Calculated properties

Compound	Symmetry	System	Functional	Remark	Result	experiment
KNaPH	P3m1, #156	Ba_{K} defect, 1 in 18	BEEF-vdW	doubtful	total magnetic moment per cell 0.459 μB; largest on-site spin moment 0.006 μB	-
In₅Ga₂Te₅Se₂	P1, #1	-	LDA	-	N(E) within ~0.4 eV of E_F 0.413 states/eV per atom	-
Ag₂GeSeTe₂	Cm, #8	-	HSE06	-	theoretical maximum gap around the Fermi energy 0.623 eV; theoretical energy gap between occupied and unoccupied states 0.623 eV	-
tin gallium fluoride (SnGaF₅)	C2/c, #15	Au_{Sn} defect, 1 in 4	PBEsol	-	lattice parameter a 9.072 Å; lattice parameter b 6.735 Å; cell length c 7.642 Å; average distance from the dopant site to its 4 nearest neighbors 2.232 Å; volume change per atom 0.471 %	-
GeSiC	Cm	-	rev-vdW-DF2	-	N(E) within ~0.4 eV of E_F 0.110 states/eV per atom	-
BaRhZn2	R3m	-	PET-OMat-S (machine-learned potential)	-	average volume per atom 25 Å³ per atom	-
lithium hexafluoroantimonate	R3̄, #148	Hg_{Li} defect, 1 in 4	PBEsol+D3(BJ)	-	total magnetic moment per cell 0.926 μB; largest on-site spin moment 0.372 μB	-
Mn2AsSb	P-6m2	-	HISS	-	net magnetic moment μ 2.0 μ_B/atom	-
alpha-silicon nitride	-	-	optPBE-vdW	-	theoretical maximum gap around the Fermi energy 4.786 eV; theoretical energy gap between occupied and unoccupied states 4.786 eV	optical gap = 5.6 eV (powder, diffuse reflectance edge)
calcium silver sulfide (CaAg₂S₂)	P3̄m1, #164	-	PBEsol	-	average volume per atom 20 Å³ per atom	-
YBiO₂I₂	P4mm, #99	neutral Biᵢ defect, 24-atom cell, from the pure elements	r²SCAN	doubtful: it includes the strain energy of another functional's geometry	ΔE_f 5.0 eV	-
barium cerium zinc sulfide (BaCe₂ZnS₅)	I4/mcm, #140	-	HSE06	-	theoretical energy gap between occupied and unoccupied states 1.593 eV; largest on-site spin moment 0.976 μB	-
zirconium sulfide (Zr₂S₃)	C2/m, #12	-	HSE12	-	N(E) within ~0.4 eV of E_F 0.344 states/eV per atom	-
Sc₆GeS₅	C2/m, #12	-	r²SCAN+SOC	-	average volume per atom 18 Å³ per atom	-
TaMo₃S₇Se	P3m1, #156	Cl_{Se} defect, 1 in 4	r²SCAN+D3(BJ)	-	N(E) within ~0.4 eV of E_F 0.288 states/eV per atom	-
lithium tantalate	Cmcm, #63	Mo_{Ta} defect, 1 in 6	HSE06@PBE	-	theoretical energy gap between occupied and unoccupied states 2.962 eV; total magnetic moment per cell 1 μB; largest on-site spin moment 0.787 μB	-
intermetallic MnFe₈Pt₃	P2/m, #10	Ag_{Pt} defect (next to 11 Fe and 1 Mn), 1 in 6	r²SCAN	not the ground state	N(E) within ~0.4 eV of E_F 0.619 states/eV per atom; degree of spin polarisation around E_F -55.20 %; total magnetic moment per cell 56.58 μB; largest on-site spin moment 3.845 μB	-
intermetallic Ti₄TaRu₃Cu₂	Cm, #8	neutral V_{Ti} defect (site 1 of 4), 30-atom cell	HSE06	-	N(E) within ~0.4 eV of E_F 0.505 states/eV per atom	-
intermetallic Pt₂CuGa	I4/mmm, #139	neutral V_{Ga} defect, 32-atom cell, from the pure elements	r²SCAN	-	ΔE_f 2.5 eV	-
K2P2O5F2	C2/c	Na substituting for K, 1 in 8	r²SCAN	doubtful: the cell isn't fully relaxed	energy of substitution 0.4 eV	-
Pt7Ag4	C2/m	-	r²SCAN+SOC	doubtful: it includes the strain energy of another functional's geometry	E_f 0.0 eV atom⁻¹	-
VCrCl4I2	C2/m	-	r²SCAN+rVV10	not the ground state	net magnetic moment μ 0.6 μ_B/atom	-
Au3In5Sb	Imm2	(010) surface, 13.9 Å film	HSE06	-	N(E) within ~0.2 eV of E_F 0.314 states/eV per atom	-
intermetallic Nb₁₄MoRh	P4/mmm, #123	neutral V_{Nb} defect (site 1 of 5), 32-atom cell, from the pure elements	mBEEF	doubtful: it includes the strain energy of another functional's geometry	ΔE_f 3.2 eV	-